Computed values

tetragonal Pb4HgS3Se2 (space group I4mm); hybrid DFT (HSE06); average volume per atom 26.8 Å3/atom
A15 V3Ir (space group Pm-3n), -3% uniaxial strain along [001]; DFT (r2SCAN); average volume per atom 13.2 Å3/atom; vs experimental value: unstrained V3Ir (Pm-3n): volume 13.70 Å³/atom (diffraction)
rhombohedral InTe (indium monotelluride) (space group R3m), -4.5% biaxial strain in the (0001) plane; DFT (LDA); average volume per atom 32.4 Å3/atom; vs experimental value: unstrained InTe (Fm-3m): volume 29.22 Å³/atom (diffraction)
BaSrScNbO6 (space group Cm); MACE-MPA-0+D3(BJ) (machine-learned potential); average volume per atom 13.8 Å3/atom
tetragonal CdCN2 (cadmium cyanamide) (space group I-42d); optB86b-vdW; average volume per atom 16.6 Å3/atom; vs experimental value: CdCN2 (R-3m): volume 13.10 Å³/atom (diffraction)
InGa2SbAs2 (space group Imm2); DFT (LDA); average volume per atom 25.8 Å3/atom
TiFeNiAl (space group F-43m), +1.5% biaxial strain in the (001) plane; DFT-PBEsol; average volume per atom 12.2 Å3/atom
cubic Cu2Ag (space group Fd-3m); DFT (LDA); average volume per atom 12.9 Å3/atom
hexagonal FrScSe2 (space group P6_3/mmc); DFT-PBEsol; average volume per atom 28.7 Å3/atom
hexagonal ordered Mo0.5W0.5Se2 (space group P-6m2); vdW-DF-C09; average volume per atom 20.5 Å3/atom
orthorhombic TiGaSi (space group Cmcm); r²SCAN-L; average volume per atom 15.0 Å3/atom
tetragonal CsNa2TaS4 (space group I-42m); rSCAN; average volume per atom 29.5 Å3/atom
CaMg2Zn3 (space group P4/mmm); hybrid DFT (HSE06); average volume per atom 20.3 Å3/atom
Ta3N5 (space group Cmcm); HSE03+SOC; average volume per atom 12.7 Å3/atom; vs experimental value: volume 12.73 Å³/atom (diffraction)
CdMg3S2Te2 (space group Pm); B1WC; average volume per atom 27.7 Å3/atom
rhombohedral BeZn4S4Te (space group R3m); hybrid DFT (HSE06); average volume per atom 20.5 Å3/atom
orthorhombic NbNi2 (space group Cmcm); DFT (r2SCAN); average volume per atom 13.0 Å3/atom
monoclinic CsSnH (space group P2_1/m); PBEsol+SOC; average volume per atom 32.3 Å3/atom
monoclinic Au3In2GaO6 (space group C2/m); DFT (r2SCAN); average volume per atom 13.8 Å3/atom
tetragonal Sc2RhPt (space group P4/mmm); MACE-MPA-0 (machine-learned potential); average volume per atom 17.3 Å3/atom
Cs2MgZnAg2Se4 (space group C222); DFT-PBEsol; average volume per atom 28.5 Å3/atom
cubic NbFeCoSi (space group F-43m); DFT-PBEsol; average volume per atom 12.2 Å3/atom
rhombohedral ordered Cd0.4Zn0.6S0.4Se0.6 (space group R3m); hybrid DFT (HSE06); average volume per atom 24.1 Å3/atom
rhombohedral Ti3Mg2 (space group R-3m); EAM (force field); average volume per atom 19.4 Å3/atom